We ran HSE06 on BaCoN (P4/mmm) and found that its theoretical band gap is 0.52 eV.

When tetragonal MnLiN (P4/nmm, no. 129) is calculated with r²SCAN, the theoretical band gap is 0.96 eV.

We ran r²SCAN on tetragonal BiLiGeO4 (I-4, no. 82) and found that its theoretical band gap is 3.24 eV.

We ran r2SCANh on tetragonal Bi2PtPdLa2 (I-42d, no. 122) and found that its theoretical band gap is 0.42 eV.

We ran HSE06 on monoclinic BiNaS2 (C2/c, no. 15) and found that its theoretical band gap is 1.26 eV. Measurements on BiNaS2 (alloy, Fm-3m) find a band gap of 1.4 eV (nanostructure, optical absorption).

When scheelite ZrGeO4 is calculated with HSE06, the theoretical band gap is 5.83 eV.

When K5ScS4 (I-4) is calculated with r2SCAN+rVV10, the theoretical band gap is 2.26 eV.

We ran an optimally tuned hybrid with PBEsol's permittivity on rhombohedral TbNaS2 (R-3m, no. 166) (permittivity: PBEsol) (remark: 4f levels left out) and found that its theoretical band gap is 3.65 eV.